First-principles data

cubic tin diselenide (SnSe2) (Pa-3) by r2SCAN+D3(BJ) => mean atomic volume 25 Å3/atom [experimental value: SnSe2 (P-3m1): volume = 25.64 Å³/atom (diffraction)]